crystal, symmetry, system, theory, remark, result, lab value
zinc-blende InSb, -, "(111) biaxial strain, ε = -1%", PBE, without LO-TO splitting, highest Γ-point phonon frequency 168 cm⁻¹, "unstrained InSb (zinc blende, F-43m): highest zone-centre phonon = 180 cm⁻¹ (Raman spectroscopy)"
CoSe, P6_3/mmc, -, PET-OMat-S (machine-learned potential), -, atomic volume 14.7 Å3/atom, volume = 15.12 Å³/atom (diffraction)
CuRuSeTe, R3m, -, PBEsol, -, atomic volume 18.0 Å3/atom, -
Mg4SSeTe2, P3m1, -, PBE, -, effective mass of electrons 0.21 m0, -